With DFT-PBEsol, we obtain for In2AlP2As (space group P3m1) a volume of 24 Å³/atom. Calculations on Cu substituting for Ni in NiSi2 (space group Fm-3m) (1 in 8) with SevenNet-l3i5 (machine-learned potential) yield an energy of substitution of 1.8 eV. With DFT-PBEsol, we obtain for neutral Cuᵢ in cadmium tin fluoride (CdSnF₆) (space group R-3, #148) (32-atom supercell, referenced to the pure elements) (remark: doubtful: it includes the strain energy of another functional's geometry) an E_form of 2.3 eV. Calculations on Te(P) (site 2 of 3) in Al4 As1 P3 (space group R3m, #160) (substituted fraction x = 1/12) with PBE+D4 (remark: doubtful: it includes the strain energy of another functional's geometry) yield an energy of substitution of 1.4 eV. With DFT-HSE06, we obtain for sodium cobalt gallium oxide (Na₂CoGaO₄) (space group C2/m, #12) a theoretical Eg of 4.3 eV. With DFT-PBEsol, we obtain for neutral V(Mn) in manganese sulfide (MnS) (space group R-3m, #166) (28-atom host supercell) a mean outward displacement of first-shell atoms from the defect site of 0.110 Å and a maximum host-atom displacement Δr_max of 0.140 Å. Calculations on Ba1 Bi1 Pd2 Sb1 (space group Pmm2, #25) with DFT-PBE yield a density of states N(E) averaged over approximately EF ± 0.2 eV of 0.558 states/eV per atom. With DFT-r2SCAN, we obtain for SiC3 (space group P-4m2) (remark: doubtful: the cell and its end members may not have kept one structure) an enthalpy of mixing ΔH_mix with respect to pure Fd-3m carbon and Fd-3m silicon of 382.4 meV atom⁻¹. With optB88-vdW, we obtain for Mo3 S5 Se3 W1 (space group Pm, #6) a volume of 19 Å³/atom. With r²SCAN+rVV10, we obtain for the (001) face of diamond cubic Si (space group Fd-3m, #227) (4.1 Å layer with hydrogen surface passivation) an electron affinity χ of 3.4 eV. Calculations on the (11-20) face of CuPt-ordered Ga₂PAs (thickness t = 3.9 Å) with PBE0@PBE yield a theoretical Eg of 3.0 eV. When bulk Ga2PAs (alloy, F-43m) is measured, the band gap is 2.0 eV (300 K). Calculations on Mn2CuSn (space group Ama2) with DFT (LDA) (remark: doubtful: it includes the strain energy of another functional's geometry) yield a formation energy from the elements of 0.2 eV per atom. With DFT-PBEsol, we obtain for a 2D sheet of Hf1 S2 Se1 Te1 Zr1 (remark: doubtful: it includes the strain energy of another functional's geometry) a formation energy from the elements of -1.3 eV per atom. With PET-MAD-S 1.6 (machine-learned potential), we obtain for Ag1 Al1 F6 K1 Rb1 (space group F-43m, #216) a volume of 15 Å³/atom. With DFT-PBE, we obtain for the (100) face of Pt-Ni compound PtNi₃ (space group C2/m, #12) (thickness t = 4.2 Å) a vacuum work function of 5.2 eV. With RPBE, we obtain for neutral V(Cd) (site 1 of 2) in cadmium zinc selenide (CdZnSe₂) (space group P3m1, #156) (32-atom supercell, referenced to the pure elements) (remark: doubtful: it includes the strain energy of another functional's geometry) an E_form of 1.9 eV. Calculations on Fe substituting for Ru in Ru2ZnSi (space group P4/mmm) (25% Fe) with DFT-PBE yield a density of states N(E) averaged over approximately EF ± 0.4 eV of 0.744 states/eV per atom, a spin polarisation of the electronic states near the Fermi level of -43.87 %, a net spin magnetization integrated over the cell of 1.95 Bohr magnetons and a maximum atom-resolved spin moment of 1.550 Bohr magnetons. With RPBE, we obtain for neutral V(Si) (next to 6 As, 3 Co and 1 Ni) in As2 Co1 Ni1 Si2 (space group R3m, #160) (24-atom host supercell) a density of states N(E) averaged over approximately EF ± 0.4 eV of 0.473 states/eV per atom. Calculations on the (11-20) face of C2 Nb1 Si1 (space group R3m, #160) (thickness t = 9.6 Å) with AM05 yield a vacuum work function of 3.8 eV. With DFT-PBE, we obtain for the (10-10) face of Ni-Ag-Cu compound NiAgCu₂ (space group P-3m1, #164) (thickness t = 4.6 Å) a γ_surf of 1.1 J m-2. Calculations on neutral Si(Ge) in Ge1 N4 Si2 (space group Cc, #9) (28-atom supercell, referenced to the pure elements) with DFT (LDA) (remark: doubtful: it includes the strain energy of another functional's geometry) yield an E_form of -2.5 eV. With DFT-PBE, we obtain for NiIn2 (space group I4/mcm) (remark: without LO-TO splitting) a highest-frequency Γ mode without LO–TO splitting of 187 cm^-1. With DFT-PBEsol, we obtain for the (11-20) face of rhombohedral perovskite LaCoO₃ (thickness t = 10.8 Å) (remark: doubtful) a density of states N(E) averaged over approximately EF ± 0.2 eV of 0.636 states/eV per atom. Calculations on titanium vanadium cobalt nitride (TiVCo₆N₂) (space group Fm-3m, #225) with WC yield a density of states N(E) averaged over approximately EF ± 0.4 eV of 1.039 states/eV per atom, a spin polarisation of the electronic states near the Fermi level of 10.23 % and a maximum atom-resolved spin moment of 1.417 Bohr magnetons. Calculations on the (010) face of Ge4 S2 Se1 Te1 (space group Cm, #8) (thickness t = 5.9 Å) with DFT-PBE yield an ionization potential of 4.9 eV. With PET-OMat-S (machine-learned potential), we obtain for the (0001) face of β-Si₃N₄ (thickness t = 5.8 Å) a γ_surf of 2.6 J m-2. Experiment gives Si3N4 (phase not stated) a mean surface energy of 1.8 J/m² (powder, clean, not oxidised). With PBE+D3(BJ), we obtain for S3 Sb2 (space group C2/m, #12) a theoretical Eg of 0.8 eV. As measured, S3 Sb2 (orthorhombic, Pnma) has a band gap of 1.7 eV (300 K). Calculations on the (100) surface of HfO2 (space group Pca21) (5.3 Å film) with DFT-PBE yield a theoretical Eg of 4.1 eV. In the lab, bulk HfO2 (phase not stated) shows a band gap of 5.65 eV (indirect). Calculations on Ti(Sc) in thortveitite-type Sc₂Si₂O₇ (substituted fraction x = 1/6) with DFT-PBEsol yield an a-axis lattice constant of 6.461 Å, a cell length b of 8.481 Å, a lattice constant c of 4.690 Å, an average bond length at the dopant site (6 nearest neighbors) of 2.062 Å and a volumetric strain based on volume per atom of -0.833 %. Calculations on the (100) face of Ba4 In2 S5 Te2 (space group P4/mbm, #127) (thickness t = 8.5 Å) with PBE0@PBE yield a theoretical Eg (direct) of 3.701 eV. With DFT-r2SCAN, we obtain for a neutral Sb vacancy (next to 1 Al and 3 Ga) in Ga2Al3Sb5 (space group Imm2) (30-atom cell) a mean outward displacement of first-shell atoms from the defect site of -0.321 Å and a maximum host-atom displacement Δr_max of 0.822 Å. Calculations on the (001) surface of lautite (CuAsS) (space group Pnma) (8.0 Å film) with DFT (LDA) yield a vacuum work function of 5.0 eV.